Calculated properties

Calculations on sphene (calcium titanium silicate) in #15 with optB86b-vdW yield an elastic constant C33 of 243 GPa, an elastic constant C44 of 48.7 GPa and an elastic constant C66 of 63.2 GPa.
Calculations on rock-salt BaS in Fm-3m with AM05 yield an elastic constant C33 of 95.2 GPa, an elastic constant C44 of 18.7 GPa and an elastic constant C66 of 18.7 GPa.
Calculations on α-titanium in #194 with MS2 yield an elastic constant C33 of 212 GPa, an elastic constant C44 of 58.2 GPa and an elastic constant C66 of 60.9 GPa. When it is measured, the C33 is 180.7 GPa (single crystal), the C44 is 46.7 GPa (single crystal, 300 K) and the C66 is 35 GPa (hcp).
Calculations on CoS2 in Pa-3 with r2SCAN yield an elastic constant C33 of 185 GPa, an elastic constant C44 of 77.6 GPa and an elastic constant C66 of 77.6 GPa.